Calculated properties

- orthorhombic NbInBa4O8 (Cmmm): r2SCAN ρ 6.34 g/cm^3, decomposition energy ΔEd (compound minus competing phases) -34 meV/atom, energy of cohesion 5.73 eV atom⁻¹
- triclinic Ba3Fe2O9H4 (P1): r2SCAN+rVV10 magnetization M 0.0 μB/atom
- hexagonal nickel hydride (NiH) (P6_3/mmc): r2SCAN heat of formation 0.0 eV atom⁻¹ [experimental value: NiH (Fm-3m): formation enthalpy = -4.4 kJ/mol]
- hexagonal NiSrGe (P6_3/mmc): r2SCAN volume 22 A^3/atom [experimental value: NiSrGe (Pnma): volume = 22.71 Å³/atom (293 K, diffraction)]
- orthorhombic FeNdRa2O5 (Ima2): r2SCAN+U (remark: 4f moments left out) max. atomic moment 3.68 Bohr magnetons, saturation magnetisation μ_0M_s 0.00 T, energy of the lowest non-ferromagnetic order relative to the ferromagnetic state -6 meV per magnetic atom
- YScS3 (Pnma): r2SCAN+rVV10 volume 21 A^3/atom
- IrTeI (F-43m): rev-vdW-DF2 heat of formation -0.1 eV atom⁻¹
- orthorhombic CuYBaS3 (Cmcm): PBE heat of formation -1.7 eV atom⁻¹
- MgY2Se4 spinel: r2SCAN+rVV10 heat of formation -2.0 eV atom⁻¹
- tetragonal RhMn2Sr2Sb4 (P4mm): r2SCAN volume 26 A^3/atom
- triclinic Mn2Li2O5 (P-1): r2SCAN heat of formation -2.1 eV atom⁻¹
- orthorhombic V2LiF5 (Imm2): r2SCAN+U volume 12 A^3/atom
- cubic AlLiRb2F6 (Fm-3m), start: r²SCAN: G₀W₀@r2SCAN smallest direct quasiparticle gap from G0W0 on top of r2SCAN 12.60 eV, lowest direct bandgap relative to the fundamental bandgap (one-shot GW from r2SCAN) 0.00 eV
- Na2Mn3Cl8 (R-3m): r2SCAN+U+rVV10 (remark: the magnetic order is undecided) magnetization M 0.0 μB/atom
- cubic GaTaFe2 (Fm-3m): PBE ρ 11.64 g/cm^3, energy of cohesion 5.46 eV atom⁻¹, Fermi-level density of states 0.05 per eV per atom
- cubic RuScBa2O6 (Fm-3m): r2SCAN heat of formation -2.8 eV atom⁻¹
- rhombohedral lanthanum cobaltite: r2SCANh magnetization M 0.0 μB/atom [experimental value: LaCoO3 (phase not stated): saturation moment per atom = 0.14 μB (film, 10 K, epitaxially strained on LSAT(111))]
- monoclinic NiSnO4H2 (P2_1): r2SCAN+rVV10 max. atomic moment 1.64 Bohr magnetons, saturation magnetisation μ_0M_s 0.00 T, energy of the lowest non-ferromagnetic order relative to the ferromagnetic state -19 meV per magnetic atom
- monoclinic MnNiSb2O6 (P2_1/c): PBE heat of formation -1.2 eV atom⁻¹
- orthorhombic MnCoI4 (P222_1), transition: Néel: r2SCAN linear response, mean field linear-response MFA antiferromagnetic transition temperature T_N 208 K
- CsVOS2 (Pbcm): PBE ρ 2.85 g/cm^3, energy of cohesion 4.48 eV atom⁻¹
- PbF2 (P4/nmm): HSE06 volume 16 A^3/atom [experimental value: PbF2 (Fm-3m): volume = 18.02 Å³/atom (diffraction)]
- tetragonal MnBaI4 (I4_1/amd): r2SCAN+U max. atomic moment 4.52 Bohr magnetons, saturation magnetisation μ_0M_s 0.00 T, energy of the lowest non-ferromagnetic order relative to the ferromagnetic state -1 meV per magnetic atom
- cubic PbCs2F6 (Fm-3m): r2SCANh theoretical minimum direct band gap 5.69 eV, ρ 4.94 g/cm^3
- orthorhombic Pd4Ho3Ge4 (Immm): r2SCAN volume 18 A^3/atom [experimental value: volume = 17.97 Å³/atom (diffraction)]
- MnTlAs (P4/nmm): r2SCAN ρ 7.52 g/cm^3, energy of cohesion 3.04 eV atom⁻¹, Fermi-level density of states 0.087 per eV per atom
- tetragonal TiNa4Se4 (P-42_1c): HSEsol volume 25 A^3/atom [experimental value: TiNa4Se4 (C2/c): volume = 25.60 Å³/atom (diffraction)]
- tetragonal Al2TiGe (I-4m2), ISPIN = 1: r2SCAN G 84 GPa, Young's modulus (Y) 203 GPa
- rhombohedral Fe2K3O8 (R-3m), double counting: following, kelvin: 600: PBEsol+DMFT at 600 K, paramagnetic DMFT spectral gap in the paramagnetic state 0.0 eV, correlation-induced mass enhancement calculated with DMFT 2.1, coefficient of the T-linear electronic heat capacity per formula unit in DMFT 89.7 mJ/(mol K²), maximum persistent local moment μ_loc (one Cartesian component, paramagnetic DMFT) 1.1 Bohr magnetons, largest DMFT instantaneous on-site magnetic moment (z component) 1.98 Bohr magnetons
- BaNi2Si4 (I4/mmm): PBE ρ 4.44 g/cm^3, decomposition energy ΔEd (compound minus competing phases) 142 meV/atom, energy of cohesion 4.54 eV atom⁻¹, Fermi-level density of states 0.52 per eV per atom
- Cs2V2HF5 (Amm2): r2SCAN+U max. atomic moment 1.98 Bohr magnetons, saturation magnetisation μ_0M_s 0.00 T, energy of the lowest non-ferromagnetic order relative to the ferromagnetic state -156.1 meV per magnetic atom
- hexagonal SnBa3TeS7 (P6_3): r2SCANh magnetization M 0.0 μB/atom